{"formula": "Ge", "sg": "P-3m1", "case": "Cr_{Ge}, 1-in-36 replacement", "xc": "MACE-MPA-0 (machine-learned potential)", "substitution energy [eV]": 2.13}
{"formula": "Sc2Ru3Co", "sg": "R-3m", "case": "Fe_{Co}, 1-in-4 replacement", "xc": "r2SCAN meta-GGA", "density of states within about 0.4 eV of the Fermi energy [states/eV per atom]": 0.849, "spin polarization around the Fermi energy [%]": -16.58, "total spin magnetic moment of the cell [μB]": 5.177, "largest local magnetic moment (spin contribution) [μB]": 2.730}
{"formula": "LaIr", "sg": "P6_3/mmc", "case": "Ba_{La}, 1-in-16 replacement", "xc": "HSE12s", "density of states within about 0.4 eV of the Fermi energy [states/eV per atom]": 0.307}
{"formula": "HfPt4S4Se6", "sg": "Cm", "case": "2D sheet, N = 2 layers", "xc": "rVV10", "remark": "doubtful", "electron affinity χ [eV]": 5.11}
{"formula": "Zr4GaSi(101)", "sg": "P4/mcc", "case": "4.1 Å thick film", "xc": "r2SCAN meta-GGA", "surface formation energy [J m-2]": 1.94}
{"formula": "ordered Mg0.2Zn0.8Se0.8Te0.2(010)", "sg": "Imm2", "case": "6.1 Å thick film", "xc": "r2SCAN meta-GGA", "electron affinity χ [eV]": 3.50}
{"formula": "wurtzite GaP", "sg": "P6_3mc", "xc": "revPBE0", "computed widest gap in the density of states around E_F [eV]": 2.942, "computed HOMO-LUMO energy gap ΔE_HL [eV]": 2.942, "observed": "GaP (wurtzite, P63mc): band gap = 2.13 eV (nanostructure, 4 K)"}
{"formula": "Ba4Ru4As3PF4", "sg": "I4mm", "xc": "r2SCAN meta-GGA", "E_form [eV/atom]": -2.14}
{"formula": "TaMn2Ga", "sg": "Fm-3m", "xc": "DFT (PBEsol)", "density of states within about 0.4 eV of the Fermi energy [states/eV per atom]": 0.770, "spin polarization around the Fermi energy [%]": -73.93, "largest local magnetic moment (spin contribution) [μB]": 1.134}
{"formula": "WRu5(10-10)", "sg": "P-62m", "case": "12.2 Å thick film", "xc": "TM", "density of states within about 0.2 eV of the Fermi energy [states/eV per atom]": 1.116}
{"formula": "Y4PdZn2Al", "sg": "R-3m", "xc": "DFT (PBEsol)", "V/N [Å^3/atom]": 21.7}
{"formula": "TiNi4(110)", "sg": "I4/m", "case": "4.0 Å thick film", "xc": "HSE06 hybrid DFT", "density of states within about 0.2 eV of the Fermi energy [states/eV per atom]": 0.439}
{"formula": "Ru2CoCu", "sg": "P-6m2", "xc": "DFT-LDA", "remark": "doubtful", "magnetic moment per atom [μB/atom]": 0.20}
{"formula": "PdIn2", "sg": "Fm-3m", "case": "(111) surface, 18.3 Å film", "xc": "DFT-LDA", "computed energy band gap [eV]": 0.00}
{"formula": "Hf3C2Sn", "sg": "P6_3/mmc", "case": "Al_{Sn}, 1-in-6 replacement", "xc": "DFT (PBEsol)", "remark": "doubtful", "substitution energy [eV]": 0.30}
{"formula": "MgO(10-10)", "sg": "P6_3mc", "case": "11.3 Å thick film", "xc": "HSE06 hybrid DFT", "surface formation energy [J m-2]": 1.57, "observed": "MgO (Fm-3m): mean surface energy = 1 J/m² (298 K, in vacuum)"}